DFT results

| Crystal | Symmetry | Case | Theory | Remark | Result | expt. |
|---|---|---|---|---|---|---|
| wurtzite zinc telluride | - | temperature: 300 | derived from AMSET without the carriers' screening of phonons (r²SCAN's bands fitted to HSE06's, with spin-orbit coupling), and from the phonons' Boltzmann equation (r²SCAN+rVV10) | - | p-type zT_max at 600 K with κ_lat extrapolated from 300 K 0.104 | - |
| neodymium zinc germanide Nd2Zn6Ge3 | P-62m, #189 | - | r²SCAN, from the optical spectrum | - | Drude plasma frequency 1.86 eV | - |
| B19 MoRh | Pmma | - | r²SCAN | - | current spin polarization (I_maj − I_min)/(I_maj + I_min) 0.00 %; ωp,min over all directions 6.55 eV; max. eigenvalue of the ωp tensor 7.68 eV; ρ × λ 6.4 10⁻¹⁶ Ω m²; resistivity–mean free path product along the most favorable axis 5.2 10⁻¹⁶ Ω m²; ρλ along the worst axis 7.4 10⁻¹⁶ Ω m² | - |
| ThHf2Co9 | R-3m | (01-12) surface | r²SCAN | - | WF 4.2 eV | - |
| Mg2Cd2TeSe3 | P-4m2, #115 | - | DD-r²SCANH with spin-orbit coupling | - | calculated band-gap energy 2.4 eV | - |
| Cd3Te2Se | Imm2 | start: r²SCAN, carriers: holes | G0W0 from r²SCAN, with spin-orbit coupling where it matters, at 300 K | - | DOS mass of holes mdh from G0W0 quasiparticle bands 0.47 m₀ | - |
| hafnium zirconium oxide HfZr3O8 | I-42m, #121 | - | crystal optics for second-harmonic generation (r²SCAN's bands, shifted to HSE06's gap) | - | shortest wavelength generated by phase-matched frequency doubling 301 nm; Δn at 1064 nm 0.113; birefringent walk-off at the best phase-matching orientation for a 1064 nm pump 3.0 degrees | - |
| beta-SrCN2 | R-3m | - | HSE | - | calculated smallest valence-to-conduction band separation at the same k-point 5.36 eV | - |
| Ta2Ga intermetallic | I4/mcm, #140 | (310) surface plane | r²SCAN | - | surface formation energy 2.7 J/m2 | - |
| Li2In5 | C2/m | (112) surface | r²SCAN | - | WF 3.8 eV | - |
| ZnGeAsP | Cc, #9 | - | HSE | - | calculated band-gap energy 1.6 eV | - |
| CuIn2PSe2(001) slab | I-4m2, #119 | - | r²SCAN+rVV10 | may be polar | surface formation energy 1.1 J/m2 | - |
| Th2(CN2)N2 | P-3m1, #164 | temperature: 300 | r²SCAN | - | phonon thermal conductivity κph in the direction where it is highest, from the Boltzmann equation with r2SCAN at 300 K 10.85 W/(m·K); isotope-pure κph at T = 300 K, averaged over directions (BTE, r2SCAN) 8.52 W/(m·K); proportion of heat-carrying phonon scattering due to four-phonon interactions in an r2SCAN BTE calculation at 300 K 19.3 %; κ-weighted median phonon MFP (r2SCAN, BTE, 300 K) 30.6 nm; a-axis lattice thermal conductivity at 300 K (r2SCAN, phonon BTE) 10.85 W/(m·K); BTE-calculated b-direction phonon thermal conductivity κph at 300 K in r2SCAN 10.85 W/(m·K) | - |
| Zr8Sn4CN3 | P-3m1, #164 | - | r²SCAN | - | shear modulus of elasticity 80 GPa; elastic modulus (E) 203 GPa | - |
| Ti2VIn intermetallic | Cmcm, #63 | - | r²SCAN | - | atomic volume 18 Å³/atom | - |
| hafnium zinc nitride Hf2ZnN | P63/mmc, #194 | (10-11) surface plane | r²SCAN | - | surface formation energy 1.8 J/m2 | - |
| double perovskite strontium nickel tungstate | I4/m, #87 | - | r²SCAN+U | - | crystallographic density Dx 6.94 g/cm^3; energy relative to competing phases -33 meV/atom | Sr2NiWO6 (tetragonal double perovskite, I4/m): density 6.97 g/cm³ (powder, nanostructure, 292 K, X-ray density, nanocrystalline, 49 nm crystallites, XRD Rietveld refinement) |
| copper aluminium disulphide (CuAlS2) | R-3m, #166 | (01-12) surface plane | r²SCAN | - | IP 6.0 eV | - |
| spinel zinc indate | - | - | HSE | - | calculated smallest valence-to-conduction band separation at the same k-point 3.01 eV | - |
| nickel rhodium silicide Ni3RhSi4 | Pm, #6 | - | G0W0 from r²SCAN | - | inelastic lifetime τ of 2 eV electrons in the G0W0 approximation 9.9 fs; hot-electron inelastic mean free path at 2 eV calculated with G0W0 6.1 nm; hot-electron inelastic mean free path at 5 eV calculated with G0W0 1.9 nm; G0W0 quasiparticle lifetime of holes 2 eV below the Fermi level 9.4 fs; inelastic mean free path (IMFP) of 2 eV holes from G₀W₀ 1.2 nm | - |
| Na2Ba2In | P4/mbm | - | r²SCAN | - | crystallographic density Dx 3.57 g/cm^3; energy relative to competing phases 163 meV/atom; atomisation energy per atom 1.82 eV/atom; density of states at the Fermi level 0.99 per eV per atom | - |
| Mg2Si2AsP3 | C2, #5 | - | phonons at Γ and the response to a field (r²SCAN) | - | εs (AMSET input) 10.3; effective polar optical phonon energy 52 meV | - |
| calcium carbodiimide (CaCN2) | R-3m, #166 | - | first-order quasi-harmonic phonons in HSE06 (with r²SCAN's k-mesh correction) | - | vibrationally corrected HSE06 volume V at T = 300 K 14.81 Å³/atom; fraction of the positive expansion contribution compensated by NTE modes (mode Grüneisen parameter γi < 0) at 300 K, calculated with HSE06 9 % | volume 14.54 Å³/atom (diffraction) |
| Ti2Ge3Si | C2221, #20 | - | linear response in r²SCAN | - | r2SCAN electron-phonon coupling constant λ including any spin-orbit correction 0.30 | - |
| magnesium zinc sulfide MgZn4S5 | P3m1, #156 | - | r²SCAN | - | ΔEf -1.1 eV/atom | - |
| CsSmMnSe3 | Cmcm | (130) surface | r²SCAN+rVV10 | - | surface formation energy 0.5 J/m2 | - |
| silver bismuth tungstate (AgBiW2O8) | C2/m, #12 | - | DD-r²SCANH with spin-orbit coupling | - | excess of the smallest direct bandgap over the fundamental bandgap at the DD-r2SCANH level 0.15 eV | - |
| LaTb2Se4 | I-42d | - | r²SCAN+rVV10 | - | atomic volume 24 Å³/atom | - |
| m-hafnium(IV) oxide | - | gap: G0W0 | MPB, on r²SCAN+U with the gap of G0W0 from r²SCAN | - | minimum wavelength for anomalous GVD in a waveguide 482 nm | - |
| ZnAlAsSe | Pmm2, #25 | - | an optimally tuned hybrid (PBE-based, with a spin-orbit correction) | - | calculated energy difference ΔEg between the smallest direct and fundamental band gaps using the optimally tuned (OT) hybrid 0.00 eV | - |
| Na2N2F(10-14) slab | R-3m, #166 | - | r²SCAN+rVV10 | - | WF 1.2 eV | - |
| Ba2Ag2Se3 | C2/m | - | a photodiode's simulation (drift-diffusion, with HSE06's gap and carriers and r²SCAN+rVV10's spectrum) | - | η × f_3dB 0.00 GHz; quantum efficiency η at λ = 850 nm 0.00 % | - |